Computed values

crystal  space group  functional  atomic volume [Å³/atom]  measured
ScMgCsI$_{6}$  No. 149  r2SCAN+rVV10  45.8  -
GaAg$_{3}$La$_{2}$  No. 44  r²SCAN  25.4  -
Zn$_{3}$Pd$_{3}$Mg  No. 166  r²SCAN  15.8  -
Sn$_{3}$NiY  No. 57  r²SCAN  22.6  -
Sn$_{2}$UK$_{3}$Se$_{6}$  No. 12  r2SCAN+rVV10  29.7  -
Ga₁₂FeTb₄  Im-3m, cubic  r²SCAN  18.4  volume = 18.45 Å³/atom (298 K, diffraction)
MgBiNaSe$_{3}$  No. 11  r2SCAN+rVV10  24.2  -
Ag$_{3}$LuCl$_{6}$  No. 148  r2SCAN+rVV10  24.0  -
Pu$_{3}$LiNa$_{4}$O$_{12}$  No. 229  r²SCAN  14.4  -
AuCoF$_{6}$  No. 2  r2SCAN+U+rVV10  13.0  -
CuNiGeS4  Imma  r²SCAN  16.8  -
Nb$_{2}$CaS$_{4}$  No. 57  r²SCAN  20.0  -
Ir$_{4}$RuFe  No. 47  r²SCAN  13.8  -
RuFe$_{3}$Hf$_{4}$  No. 123  r²SCAN  15.8  -
InIrSb  No. 216  r²SCAN  21.5  -
CuLa$_{2}$N$_{2}$  No. 139  r²SCAN  17.4  -